First-principles data

| Formula | Symmetry | System | Method | Calculated energy band gap [eV] | experimental value |
|---|---|---|---|---|---|
| Al₂In₂As₃Sb | Amm2 | - | HSE06@PBE | 0.86 | - |
| tetragonal caesium superoxide(100) | I4/mmm | d_slab = 11.2 Å | DFT-PBE | 0.00 | - |
| Ge₃Si | R3m | - | HSE06@PBE | 0.99 | - |
| Al₂GaInSiO₈ | Cm | - | DFT (LDA) | 2.12 | - |
| tetragonal TlInSe2 | I4/mcm | - | DFT (LDA) | 0.41 | band gap 1.1 eV |
| SiO₂ (silicon(IV) oxide) | Pna2₁ | (100) surface, d_slab = 10.2 Å | HSE06@PBE | 4.20 | bulk SiO2 (amorphous, fused silica): band gap 9.0 eV (298 K) |
| Ag₃PS₄ (silver orthothiophosphate) | Pmn2₁ | - | HSE06@PBE | 2.24 | band gap 2.43 eV (powder, diffuse reflectance) |
| chlorargyrite (silver monochloride) | - | (001) surface, d_slab = 5.4 Å | DFT (LDA) | 1.15 | bulk AgCl (rock-salt, Fm-3m): band gap 3.2 eV (300 K, indirect) |
| BN | F-43m | - | PBE0@PBE | 6.51 | band gap 6.0 eV (cubic, uncertainty 0.5 eV, X-ray emission spectra) |
| zinc-blende SiGe(110) | - | H-passivated thin film, t = 9.8 Å | HSE06@PBE | 1.67 | Si0.5Ge0.5 (alloy, amorphous): optical gap 1.43 eV (film, hydrogenated a-Si,Ge:H, about 50 at.% Ge, magnetron sputtered, Tauc plot) |
| vacancy-ordered double perovskite rubidium hexabromostannate(IV) | Fm3̄m | (111) surface, d_slab = 12.7 Å | DFT-HSE06 | 2.55 | - |
| Al₂In₂S₅O | C2 | - | r²SCAN+D3(BJ) | 1.30 | - |
| SrBaCl₄(101) | P4/mmm | d_slab = 4.1 Å | HSE06@PBE | 6.27 | - |
| 2H-stannic sulfide | P3̄m1 | atomically thin sheet, N = 4 layers | HSE06@PBE | 2.18 | SnS2 (P-3m1): band gap 2.27 eV (monolayer) |
| TiSc₃N₄ | Pm3̄m | - | DFT-PBE | 0.00 | - |
| CdMg₂O₃ | Immm | - | DFT-PBE | 1.63 | - |
| greenockite (cadmium monosulfide) | - | - | DFT-r2SCAN | 1.55 | band gap 2.5 eV (298 K) |
| Cd₃SeTe₂(010) | Imm2 | d_slab = 13.8 Å | HSE06@PBE | 1.70 | - |
| Ge₃Sn₃Si₂ | Cm | - | HSEsol | 0.23 | - |
| Ti2GeO6 | C222 | - | HSE03 | 5.13 | - |
| Nb₂LiNaO₆ | R3 | - | DFT-HSE06 | 5.55 | - |
| 2H-gallium monosulfide | - | atomically thin sheet, 1-layer | PBE+D3(BJ) | 2.56 | GaS (hexagonal layered, P63/mmc): optical gap 3.02 eV (few layers, film, 2 layers, UV-visible absorption spectroscopy) |
| AlGaPSb(112̄0) | R3m | d_slab = 6.2 Å | DFT (LDA) | 0.16 | - |
| BiSI (bismuth thioiodide) | Pnma | (010) surface, d_slab = 4.2 Å | PW91 | 1.89 | bulk BiSI (Pnma): band gap 1.59 eV |
| 3R-MoSSe | R3m | - | HSE06@PBE | 1.10 | MoSSe (P3m1): optical gap 1.78 eV (film, 1 layer, 0 K, photoluminescence of the neutral exciton) |
| CdCl2-type NiCl2 | R-3m | sheet, 3 layers | r²SCAN0 | 5.83 | bulk NiCl2 (R-3m): band gap 4.7 eV (single crystal, 100 K, photoconductivity) |
| TiYSi(100) | P4/nmm | d_slab = 4.0 Å | BLYP | 0.00 | - |
| Pb3Sn2S5 | C2/m | - | DFT-HSE06 | 0.38 | - |
| ferroelectric LiNbO3 | R3c | - | HSEsol | 4.93 | band gap 4.0 eV (approximate value) |
| InGaAsP | Pmc21 | (010) surface, 21.5 Å film | HSE06@PBE | 1.16 | - |
| In₆Se₅S | Cm | - | PBE+D3 | 0.32 | - |
| W₄SSe₇ | Cm | - | HSE06@PBE | 1.43 | - |